{"compound": "rhombohedral AgInTe2", "space_group": "R-3m, no. 166", "method": "DFT-PBEsol", "average volume per atom [Å3/atom]": 25.9, "observed": "AgInTe2 (I-42d): volume = 33.02 Å³/atom (diffraction)"}
{"compound": "monoclinic In2Al8P5As5", "space_group": "Cm, no. 8", "method": "DFT-PBE", "average volume per atom [Å3/atom]": 23.2}